Formula & Symmetry & Case & experimental value & Theory & Result \\
\hline
TiCo3Si2 & P6/mmm & - & - & GGA-PBE & calculated band-gap energy 0.0 eV \\
PdCu4 & P42/m & - & - & r²SCAN & mass per unit volume 9.80 g/cc; formation energy ΔE_cp relative to the most competing phases 11 meV/atom; atomization energy per atom 4.00 eV/atom; N(E_F) 0.30 per eV per atom \\
rutile PdF2 & P42/mnm & - & - & GGA-PBE & net spin moment 0.0 μ_B/atom \\
Tm3InN & Pm-3m & - & - & GGA-PBE & mass per unit volume 9.98 g/cc; formation energy ΔE_cp relative to the most competing phases -87 meV/atom; N(E_F) 0.38 per eV per atom \\
AsS₂Tl & P-1 & NSP calculation & AsS2Tl (lorandite, P21/c): band gap 2.25 eV (single crystal, polarized optical spectroscopy) & r2SCAN+rVV10 & calculated band-gap energy 1.1 eV \\
OsRe₃Zr₂ & P6₃/mmc & - & - & GGA-PBE & average volume per atom 17 Å³ per atom \\
Br₅F₂Fe₃ & P2/m & - & - & r2SCAN+U+rVV10 & E_f -1.3 eV/atom \\
BeMg₃N₄Zn₂ & I2₁2₁2₁ & - & - & HSE06 & net spin moment 0.0 μ_B/atom \\